First-principles data

Within r²SCAN+rVV10, Pt<sub>2</sub>HfSe<sub>5</sub>Te (space group Cm) (remark: without LO-TO splitting) is found to have a top zone-centre optical mode of 245 cm-1.
Within HSE06, AuTi<sub>3</sub> (space group Cmcm) (using the Ti<sub>3</sub>Rh cell parameters) is found to have a density of states within about 0.2 eV of the Fermi energy of 0.544 states/eV per atom.
Within r2SCAN, InSc<sub>5</sub> (space group P-62m) is found to have a formation energy of -0.2 eV per atom.
A15 trivanadium silicide was studied in rMS-RPBEl, where its average volume per atom equals 13 Å3/atom. In the lab, it shows a volume of 13.30 Å³/atom (diffraction).
Within PBEsol, MoW<sub>3</sub>GeSi<sub>7</sub> (space group P4mm) is found to have a compression modulus of 223 GPa.
Within r2SCAN, AuLiGe<sub>2</sub> (space group P-6m2) is found to have a formation energy of 0.4 eV per atom.
Within r2SCAN, ZnLiRbF<sub>6</sub> (space group P312) (ε = +1.5% along [0001], all other strain components zero) is found to have a total energy per atom referenced to zero strain of 0.517 meV atom⁻¹ and a σ (uniaxial, tension positive) of 0.638 GPa.
Within PBEsol, ZrBi<sub>2</sub>SrO<sub>6</sub> (space group R-3) is found to have a static dielectric constant of 41.
AlGa<sub>3</sub>N<sub>4</sub> (space group P3m1) (under biaxial strain of +2.4% in the (0001) plane) was studied in PBEsol on HSE06 bands with spin–orbit coupling, where its one-third of the trace of the electron mobility tensor at 300 K equals 1299 cm2/V·s, its average electron mobility in the strained plane at 300 K equals 1430 cm2/V·s, its out-of-plane electron mobility at 300 K under in-plane strain equals 1039 cm2/V·s, its 300 K hole mobility μ<sub>p</sub>, avg. over crystal directions equals 100.7 cm2/V·s, its ⟨μ<sub>h</sub>⟩ in the strained plane (300 K) equals 51.43 cm2/V·s and its component of the hole mobility tensor normal to the strained plane at 300 K equals 199.3 cm2/V·s. When Al0.25Ga0.75N (alloy, amorphous) is measured, the electron mobility is 63.1 cm²/(V s) (film, 4.6e+10 carriers per cm³, Hall mobility, undoped, pulsed laser deposited).
WTa<sub>2</sub>O<sub>8</sub> (space group Cm) (under biaxial strain of +1.5% in the (001) plane) was studied in TASK, where its theoretical smallest direct gap equals 2.565 eV.
Within HSE06, SnGe3SeTe3 (space group Pm) (-0.5% biaxial strain in the (001) plane) is found to have a theoretical band gap of 0.6 eV.
V<sub>2</sub>Hf<sub>2</sub>C<sub>3</sub>N (space group Pmmm) was studied in PBEsol, where its θ<sub>D</sub> from the mean sound velocity equals 652.7 K.
Nb<sub>2</sub>V<sub>2</sub>CN (space group P3m1) was studied in BEEF-vdW, where its average volume per atom equals 12 Å3/atom.
Within LDA, Pb<sub>3</sub>SnMo<sub>4</sub>O<sub>16</sub> (space group R3) (remark: doubtful: it includes the strain energy of another functional's geometry) is found to have an energy relative to the composition-weighted average of MoSnO<sub>4</sub> and MoPbO<sub>4</sub> in their P213 forms of -3.967 meV atom⁻¹.
GaBa (space group R-3m) (uniaxially strained by -1.5% along [11-20]) was studied in r2SCAN (remark: without LO-TO splitting), where its top zone-centre optical mode equals 217 cm-1.
Within optPBE-vdW, Na2Mg2AsSb (space group P4mm) is found to have a θ<sub>D</sub> from the mean sound velocity of 271.0 K.
W<sub>3</sub>Ge<sub>2</sub>Si<sub>4</sub> (space group C222) was studied in PBEsol (remark: without LO-TO splitting), where its top zone-centre optical mode equals 411 cm-1.
Within LDA, TiSi3O8 (space group C2/m) is found to have an average volume per atom of 8 Å3/atom.
InPdPt (space group C2/m) was studied in optPBE-vdW, where its average volume per atom equals 17 Å3/atom.
MnBa<sub>2</sub>TeO<sub>6</sub> (space group Fm-3m) (under biaxial strain of +1.5% in the (001) plane) was studied in PBEsol+DMFT (remark: not the ground state), where its largest local d moment surviving at long times in the paramagnet equals 4.811 μ_B and its maximum instantaneous local moment of a d shell equals 4.831 μ_B.
Within r2SCAN, monoclinic zirconium molybdate (space group C2/c) (remark: without LO-TO splitting) is found to have a top zone-centre optical mode of 1025 cm-1.
Li<sub>4</sub>PoTe (space group P4/mmm) was studied in HSE06, where its theoretical band gap equals 2.8 eV.
Within rSCAN, CsRbNaP (space group P63mc) is found to have an average electron effective mass of 0.18 mₑ.
Within r2SCAN, AlTl<sub>2</sub>H<sub>5</sub> (space group P4/mmm) (remark: without LO-TO splitting) is found to have a top zone-centre optical mode of 1487 cm-1.